Simulation summary

Task: estimate the r²SCAN result for ZrVN2 [P-3m1] (remark: doubtful).
Answer: energy of formation -1.28 eV/atom

Q: What does GGA-PBEsol give for rhombohedral TaNbC2 [R-3m] (under 1.5 GPa)?
A: The density of states within about 0.2 eV of the Fermi level is 0.334 states/eV per atom and the mean Fermi velocity is 7.696 10⁵ m/s.

Q: What does EAM (force field) give for V [Im-3m]?
A: The volume is 13.9 Å³/atom.
In the lab, V (Im-3m) shows a volume of 13.86 Å³/atom (diffraction).

Q: What does MACE-MPA-0 (machine-learned potential) give for CsCl-type thallium iodide?
A: The volume is 39.6 Å³/atom.
Experiment gives TlI (Pm-3m) a volume of 36.99 Å³/atom (diffraction).